DFT results

Calculations on Hf4Mn (space group I4/m) with HISS yield an atomic volume of 20.2 Å^3/atom.
Experiment gives C4H8N2O4 (C2/m) a volume of 9.35 Å³/atom (diffraction). With PET-MAD-S 1.6+D3(BJ) (machine-learned potential), we obtain for C4H8N2O4 (space group C2/m) an atomic volume of 9.2 Å^3/atom.
Calculations on RbLiAg2Se2 (space group C2/m) with DFT (PBEsol) yield an atomic volume of 30.3 Å^3/atom.
With DFT (PBEsol), we obtain for Mn4NbPtC2 (space group Immm) an atomic volume of 10.4 Å^3/atom.
With r2SCAN meta-GGA, we obtain for SrAg2GeS2Se2 (space group P1) (-3% biaxial strain in the (010) plane) an atomic volume of 23.9 Å^3/atom.
With HSE06 hybrid DFT, we obtain for LuAgS2 (space group I41md) an atomic volume of 21.3 Å^3/atom.
Calculations on PdIn (space group Pnma) with r2SCAN meta-GGA yield an atomic volume of 18.3 Å^3/atom.
Calculations on Cd3S2Te (space group Cm) (Imm2 order) with Stillinger-Weber (force field) yield an atomic volume of 27.6 Å^3/atom.
With rVV10, we obtain for Sn2GeMgSe4 (space group Pm) an atomic volume of 26.7 Å^3/atom.
With PBEsol+D3, we obtain for POI3 (space group Pmn21) (+1.5% uniaxial strain along [001]) (remark: doubtful: it relaxed to a cell whose proportions differ from the given one's by over 8%) an atomic volume of 31.9 Å^3/atom.
With DFT (PBEsol), we obtain for PtAl5 (space group P-3m1) an atomic volume of 15.8 Å^3/atom.
Calculations on Zr5Cu2Al (space group I4/mmm) with DFT (PBEsol) yield an atomic volume of 18.4 Å^3/atom.
In experiments on unstrained In2Ge2O7 (C2/m), the volume is 12.73 Å³/atom (300 K, diffraction). With DFT (PBEsol), we obtain for pyrochlore In2Ge2O7 (+1.5% biaxial strain in the (111) plane) an atomic volume of 10.7 Å^3/atom.
With DFT (PBEsol), we obtain for Ti2AlN MAX phase (+0.75% biaxial strain in the (11-20) plane) an atomic volume of 13.1 Å^3/atom.
Calculations on Ta5W3 (space group Im-3m) with PET-OMat-S (machine-learned potential) yield an atomic volume of 17.4 Å^3/atom.
Calculations on Mg4Sn3GeN8 (space group P1) with DFT (PBEsol) yield an atomic volume of 13.4 Å^3/atom.
With r²SCAN+D3(BJ), we obtain for C6F8O4 (space group P-1) (+3% uniaxial strain along [100]) an atomic volume of 12.1 Å^3/atom.
With PET-OMat-S (machine-learned potential), we obtain for CuCr4AlSe8 (space group F-43m) (-1% uniaxial strain along [110]) an atomic volume of 20.7 Å^3/atom.
Calculations on HfZr2S3Se3 (space group Cm) (+0.8% biaxial strain in the (001) plane) with rev-vdW-DF2 yield an atomic volume of 24.0 Å^3/atom.
With DFT (PBEsol), we obtain for Hf4NbN4 (space group I4/m) (at 5 GPa) an atomic volume of 12.1 Å^3/atom.
Calculations on In4GaP3As2 (space group Imm2) (-1% biaxial strain in the (001) plane) with r2SCAN meta-GGA yield an atomic volume of 25.3 Å^3/atom.
Calculations on LuScH2Br4 (space group P-6) with r²SCAN+D3(BJ) yield an atomic volume of 20.1 Å^3/atom.
As measured, NiTi (P21/m) at ambient pressure has a volume of 13.69 Å³/atom (diffraction). With r²SCAN-L, we obtain for B2 NiTi (space group Pm-3m) (at 16 GPa) an atomic volume of 12.4 Å^3/atom.
With r2SCAN meta-GGA, we obtain for La2Pd2Ag (space group Cmmm) (-2% biaxial strain in the (001) plane) an atomic volume of 24.0 Å^3/atom.